## Al7 Mn1 N16 Ti8 (space group P-1, no. 2), (312) surface plane
r2SCAN results
WF: 2.83 eV

## olivine lithium tetrabromozincate
r2SCAN+rVV10 results
density: 3.95 g/cc
energy relative to competing phases: -1 meV per atom
cohesive energy (E<sub>coh</sub>): 2.98 eV per atom

## Hg4TeSe2S (space group I-42m), neutral Hg vacancy
r2SCAN+rVV10 results
net magnetic moment of the vacancy supercell relative to the pristine supercell: 0.00 μB

## Ba2 S4 Sn1 (space group P2<sub>1</sub>/c, no. 14)
r2SCAN+rVV10 results
incompressibility: 39 GPa

## Ca1 O60 Ti24 Zn11 (space group Imm2, no. 44)
r2SCAN results
net magnetic moment μ: 0.00 Bohr magnetons per atom

## Nb2 Ni1 Se4 (space group P-3m1, no. 164)
r2SCAN+rVV10 results
density: 6.99 g/cc
energy relative to competing phases: 70 meV per atom
cohesive energy (E<sub>coh</sub>): 5.01 eV per atom
N(E<sub>F</sub>): 0.37 per eV per atom

## Ca16GeMo15O48 (space group P-1)
r2SCAN+U results
incompressibility: 180 GPa

## As1 Sc2 Se1 (space group P6<sub>3</sub>/mmc, no. 194), neutral vacant selenium site, Se-rich
r2SCAN results
formation enthalpy: 4.80 eV

## Fe2 Ga3 O12 Y3 (space group Ia-3d, no. 230)
r2SCAN+U results
net magnetic moment μ: 0.00 Bohr magnetons per atom

## ordered Mg<sub>0.8</sub>Cd<sub>0.2</sub>Se (space group P3m1, no. 156)
DD-RSH-CAM with spin-orbit coupling results
calculated band gap: 3.36 eV

## β-tricadmium tellurate
HSE06 results
calculated smallest direct gap: 2.53 eV
density: 6.87 g/cc
energy relative to competing phases: -72 meV per atom

## Cd24 O32 V1 Zn7 (space group Cm, no. 8)
r2SCAN results
incompressibility: 111 GPa

## indium orthovanadate-I
HSE06 results
remark: without LO-TO splitting
highest Γ-point phonon frequency: 1005 cm⁻¹
lab value: InVO4 (Cmcm): highest zone-centre phonon = 918 cm⁻¹ (Raman)

## wurtz-kesterite Li<sub>2</sub>ZnSnS<sub>4</sub>, (011) surface plane
r2SCAN results
surface energy σ: 0.38 J/m2

## C1 Mn3 Zn1 (space group Pm-3m, no. 221)
r2SCAN results
remark: the magnetic order is undecided
site magnetic moment (max.): 3.07 μB
magnitude of the spin polarization at the Fermi level: 12 %
ferromagnetic stabilization energy relative to the lowest competing magnetic order: 1 meV per magnetic atom
lab value: ordered moment = 1.6 μB (cubic, for Mn, ferromagnetic cubic phase, between 233 K and 380 K)

## half-Heusler ScPtSb
r2SCAN results
incompressibility: 124 GPa

## Pb31 Se32 Sn1 (space group Pm-3m, no. 221)
r2SCAN+rVV10 results
net magnetic moment μ: 0.00 Bohr magnetons per atom

## D022 titanium trialuminide, interstitial helium atom
r2SCAN results
He binding energy (one added atom): -3.47 eV
change in cell volume induced by one extra helium atom: 8.4 Å³
change in total magnetic moment of the cell on adding one He atom: 0.00 μB

## La2 O9 Ti3 (space group C2/m, no. 12), (110) surface plane
r2SCAN results
surface energy σ: 1.14 J/m2

## Cs1 Na1 Se1 (space group P4/nmm, no. 129)
r2SCAN+rVV10 results
volume per atom: 32.8 Å^3/atom
lab value: volume = 33.56 Å³/atom (diffraction)

## Hg7Cd8AuTe8Se8 (space group P1)
r2SCAN+rVV10 results
net magnetic moment μ: 0.00 Bohr magnetons per atom

## Mg1 S3 Zn2 (space group Fdd2, no. 43)
r2SCAN+rVV10 results
incompressibility: 74 GPa

## Fe10 O27 Sr10 (space group Pmm2, no. 25)
r2SCAN results
density: 5.42 g/cc
energy relative to competing phases: 27 meV per atom
cohesive energy (E<sub>coh</sub>): 5.34 eV per atom
N(E<sub>F</sub>): 0.10 per eV per atom

## ordered Ta<sub>0.5</sub>Nb<sub>0.5</sub>C (space group R-3m, no. 166), (10-14) surface plane
r2SCAN+rVV10 results
WF: 3.70 eV